First-principles data

Formula; Space group; System; Functional; Remark; Result; measured
CdZnTe2; P3m1, trigonal; substitutional indium on the cadmium site (site 1 of 3), sublattice concentration 1/9; SevenNet-l3i5 (machine-learned potential); -; substitution energy E_sub 0.22 eV; -
hcp Cu (0001) surface; P63/mmc, hexagonal; 10.3 Å thin film; WC; -; work function Φ 4.90 eV; Cu (Fm-3m): work function = 4.6 eV (approximate value)
Zn2La; Fd-3m, cubic; substitutional aluminum on the zinc site, 6.25% Al doping; PBE; -; "unit-cell edge length a 7.997 Å; average bond length at the dopant site (6 nearest neighbors) 2.834 Å; lattice volume change on a per-atom basis -0.078 %"; -
GeScBiSe2Te2; Pmm2, orthorhombic; -; revTPSS; doubtful; electronic density of states near the Fermi level (within about 0.4 eV) 0.109 states/eV per atom; -
WSi2; -; (0001) film, about 9 Å thick, with V for the outermost W; PBE; -; "electronic density of states near the Fermi level (within about 0.2 eV) 0.583 states/eV per atom; spin polarisation in the vicinity of the Fermi level -23.24 %; largest atomic spin magnetic moment 0.760 μB"; -
PbSnTe2; R-3m, rhombohedral; -; HSE06@PBE; -; computed band-gap energy 0.45 eV; -
ScGaN2; R-3m; (11-20) surface, 6.2 Å film; LDA; -; E_surf 2.35 J m-2; -
Au2InSnSb2; R3m; (11-20) surface, 9.7 Å film; PBE; -; E_surf 0.37 J m-2; -
Li3InGa; R3m, rhombohedral; -; PBEsol; -; electronic density of states near the Fermi level (within about 0.2 eV) 0.201 states/eV per atom; -
CsRbO2; Imm2, orthorhombic; -; PBE; doubtful: it includes the strain energy of another functional's geometry; ΔEf -1.00 eV atom⁻¹; -
GeSb2Te4; R3m, rhombohedral; nanosheet, number of layers: 1; HSE06; doubtful; ionization energy 4.73 eV; -
Nb2WRuN3; Imm2; (100) surface, 8.4 Å film; PBEsol; -; E_surf 1.61 J m-2; -
monoclinic In2Ge2O7 (110) surface; -; 10.6 Å thin film; PBE; -; ionization energy 7.38 eV; -
chalcopyrite LiInSe2; -; -; PBEsol; -; ΔEf -0.84 eV atom⁻¹; -
CoAg; P-6m2; -; PET-OMat-S (machine-learned potential); -; ΔEf 0.44 eV atom⁻¹; -
AlBP2 (010) surface; Cm, monoclinic; 8.3 Å thin film; PBEsol; -; E_surf 0.85 J m-2; -
Sn3SSe5; -; nanosheet; r2SCAN; doubtful; electron affinity (EA) 5.26 eV; -
CrB-type CaSi (100) surface; -; 11.2 Å thin film; PBEsol; -; E_surf 1.12 J m-2; -
HfZrTi2N4O2; P1, triclinic; -; PBE; -; mean interatomic distance between hafnium and its 6 nearest neighbouring atoms 2.182 Å; -
Sc5AlN6 (100) surface; C2/m, monoclinic; 4.7 Å thin film; PET-OMAD-S+D3(BJ) (machine-learned potential); -; E_surf 3.72 J m-2; -
YAl2Ge2; P-3m1, trigonal; substitutional antimony on the germanium site, sublattice concentration 1/12; PBEsol; -; electronic density of states near the Fermi level (within about 0.4 eV) 0.321 states/eV per atom; -
AlGa2As3 (010) surface; Cmc21, orthorhombic; 10.4 Å thin film; LDA; -; ionization energy 5.24 eV; -
spinel ZnCr2O4; -; neutral zinc vacancy defect, cell size N_atoms = 28; PBE; not the ground state; "net μ_spin per cell 22 μB; largest atomic spin magnetic moment 2.906 μB"; -
BPS4; I-4; -; SevenNet-0+D3(BJ) (machine-learned potential); -; atomic volume 18.3 A^3/atom; BPS4 (I222): volume = 22.15 Å³/atom (diffraction)
InGaAsSb; Pm, monoclinic; neutral antimony vacancy defect (next to 1 Ga and 3 In), 32 atoms per supercell, pure elements as reference; PBE; doubtful; formation energy E_f 1.35 eV; -
PtCoO2 delafossite (11-20) surface; -; 5.6 Å thin film; PBEsol; -; "avg. NN distance rNN 1.875 Å; film thickness (nucleus to nucleus) 4.192 Å; shortest interatomic contact 1.836 Å"; -
L10 NiPt; P4/mmm; -; PW91; -; computed band-gap energy 0.00 eV; Pt0.5Ni0.5 (alloy, disordered fcc, Fm-3m): band gap = 0 eV (a metal, no gap)
antifluorite Li2Se; Fm-3m; (111) surface, 10.3 Å film; PBEsol; -; ionization energy 4.57 eV; -
Ni4Si3Ge; Pm; -; PBE; -; "electronic density of states near the Fermi level (within about 0.4 eV) 0.299 states/eV per atom; mixing energy relative to NiGe and NiSi in the Pnma structure 8.746 meV atom⁻¹"; -
Zn5S3Se2 (11-20) surface; R3m, rhombohedral; 7.6 Å thin film; HSE06; -; computed band-gap energy 3.58 eV; -
Mg2Zn5CdO8; P1; -; r2SCAN; -; ΔEf -1.91 eV atom⁻¹; -
WTiO4; Cm; -; PBE+rVV10L; -; electronic density of states near the Fermi level (within about 0.4 eV) 0.224 states/eV per atom; -